Simulation summary

DFT (PBEsol) run on SrP in No. 12 finished: volume = 30.0 Å³ per atom [measured: SrP (P-62m): volume 28.14 Å³/atom (diffraction)]
PET-MAD-S 1.6 (machine-learned potential) run on SnZrFr₈Te₈ in No. 38 finished: volume = 52.5 Å³ per atom
SevenNet-l3i5 (machine-learned potential) run on ordered Cd₀.₅Zn₀.₅PbO₂ in No. 44, P = 5 GPa finished: volume = 16.5 Å³ per atom
MACE-MPA-0 (machine-learned potential) run on orthorhombic ZnCu₂SiS₄, uniaxial [001] strain of -0.75% finished: volume = 18.4 Å³ per atom [measured: unstrained ZnCu2SiS4 (Pmn21): volume 18.26 Å³/atom (296 K, diffraction)]
WC run on Mg₆S₅Te in No. 146 finished: volume = 24.6 Å³ per atom
r2SCAN+rVV10 run on C₁₄H₂₄N₂NiO₁₅P₄ in No. 15, +1% (001) biaxial strain finished: volume = 9.2 Å³ per atom [measured: unstrained C14H24N2NiO15P4 (C2/c): volume 9.56 Å³/atom (293 K, diffraction)]
hybrid DFT (HSE06) run on Sn₄Co₃ in No. 166 finished: volume = 17.0 Å³ per atom
hybrid DFT (HSE06) run on LuAgS2 in I41md, at 6 GPa finished: volume = 19.7 Å³ per atom
SOGGA11 run on In4GaP4As in R3m finished: volume = 25.6 Å³ per atom
DFT (PBEsol) run on Ir₂PtCoSi₄ in No. 6 finished: volume = 13.6 Å³ per atom
DFT (PBEsol) run on Ti₂SrPbO₆ in No. 121, P = 4 GPa finished: volume = 11.7 Å³ per atom
DFT (r2SCAN) run on Sr2Ca2Sb2Te in I4/mmm finished: volume = 39.0 Å³ per atom